Simulation summary

With MACE-MPA-0 (machine-learned potential), we obtain for In2B3As4Sb (Cm, monoclinic) an energy of formation of 0.2 eV per atom.
With r2SCAN, we obtain for V2Ga (I4/mmm, tetragonal) (with the lattice vectors of V2Al) (remark: doubtful) a Drude plasma energy (along c) of 2.030 eV.
Calculations on FrPtH2 (Cmcm, orthorhombic) with r2SCAN yield a volume of 23 Å³ per atom.
Calculations on CdZn3S3Te (Cm, monoclinic) with Stillinger-Weber (force field) yield a volume of 23 Å³ per atom.
Calculations on A15 niobium-germanium (Pm-3n, cubic) (+3% [001] uniaxial strain, lateral dimensions fixed) with PBEsol (remark: without LO-TO splitting) yield a top optical phonon of 209 cm⁻¹.
With rVV10, we obtain for MgTi5 (P-6m2, hexagonal) (remark: doubtful: it includes the strain energy of another functional's geometry) an energy of formation of 0.1 eV per atom.
Calculations on Si5C (P3m1) (at 6 GPa) with MACE-MPA-0 (machine-learned potential) yield a volume of 16 Å³ per atom.
With PBEsol, we obtain for ZrCu2Ge2 (I4/mmm, tetragonal) (remark: without LO-TO splitting) a top optical phonon of 310 cm⁻¹.
With HSE06, we obtain for Bi2Se5 (Fdd2, orthorhombic) a calculated band gap of 1.0 eV.
With vdW-DF-cx, we obtain for HfPd2O6 (P-31m) a volume of 11 Å³ per atom.
With r²SCAN+SOC, we obtain for CsTlSiCl5Br (Imm2, orthorhombic) an energy of formation of -1.5 eV per atom.
In the lab, TiSe2 (P-3m1) shows a volume of 21.80 Å³/atom (diffraction). With SCAN+rVV10, we obtain for titanium diselenide (TiSe2) (P4_2/mnm, tetragonal) a volume of 23 Å³ per atom.
With vdW-DF, we obtain for SnGe3Te8 (P-4) (remark: doubtful: it includes the strain energy of another functional's geometry) an energy of formation of 0.0 eV per atom.
Calculations on LaYGeMoO8 (I-4) with r²SCAN+D3(BJ) yield a static permittivity of 16.
Calculations on TiPd3Au2 (Cmmm, orthorhombic) with BEEF-vdW yield a density of states within about 0.2 eV of the Fermi level of 0.487 states/eV per atom.
Experimentally, In2O3 (R-3c) has a volume of 12.61 Å³/atom (diffraction). With PBEsol, we obtain for indium(III) oxide (In2O3) (R3m, rhombohedral) a volume of 13 Å³ per atom.
With vdW-DF2, we obtain for tantalum phosphide (TaP) (I4_1md, tetragonal) (uniaxial strain ε = -2.4% along [001]) an energy relative to the unstrained cell of 5.876 meV/atom and a uniaxial stress, positive in tension of -4.658 GPa.
Calculations on Zn3Ag (P-6m2) (on the lattice of Au3Ag) with r2SCAN yield a mean distance to the nearest neighbour of 2.884 Å and a mean distance from the Zn site to its 12 nearest neighbours of 2.915 Å.
With PBEsol, we obtain for Ge3Se4O2 (P1, triclinic) (+2.4% (010) biaxial strain, out-of-plane dimension fixed) an energy relative to the unstrained cell of 6.332 meV/atom and a mean in-plane stress, positive in tension of 1.765 GPa.
With GAM, we obtain for AuCuAl (Ama2, orthorhombic) a volume of 15 Å³ per atom.
With r2SCAN, we obtain for Pb4PBiO (I4mm, tetragonal) (remark: without LO-TO splitting) a top optical phonon of 326 cm⁻¹.
With PET-MAD-S 1.6 (machine-learned potential), we obtain for ScAuSn (P63mc) an energy of formation of -0.8 eV per atom.
With MGGAC, we obtain for LuSbO4 (P2/c, monoclinic) a mean electron mass of 0.41 electron masses.
With MS0, we obtain for Al3P2As (Imm2, orthorhombic) a volume of 21 Å³ per atom.
Calculations on Y3Ni2CuAl3 (P-62m, hexagonal) with LDA (remark: doubtful: it includes the strain energy of another functional's geometry) yield an energy of formation of -0.6 eV per atom.
Calculations on Ba4N2HBr (R-3m, rhombohedral) (under biaxial strain of -0.75% in the (0001) plane) with PBEsol yield a lowest optical phonon at the zone centre (negative if imaginary) of 22.62 cm⁻¹.
With HSEsol, we obtain for NiAg4Sn (C2/m, monoclinic) (with the lattice vectors of PdAg4Sn) a calculated band gap of 0.0 eV.
With PBEsol, we obtain for CsGaGeSeS3 (P1, triclinic) an energy of formation of -0.7 eV per atom.
With HSE06+D3, we obtain for AlAsSiSe (P3m1) (+1% uniaxial strain along [11-20]) a calculated band gap of 1.6 eV.
Calculations on SrZn2F6 (P-31m, trigonal) with PET-MAD-S 1.6 (machine-learned potential) yield a volume of 14 Å³ per atom.
With r²SCAN+D3(BJ), we obtain for ZnAsSe2S (P-1, triclinic) (remark: doubtful) a mean electron mass of 0.19 electron masses.
With GAM, we obtain for Ca3AsF3 (P2_1/m, monoclinic) (remark: doubtful: it includes the strain energy of another functional's geometry) an energy of formation of -2.6 eV per atom.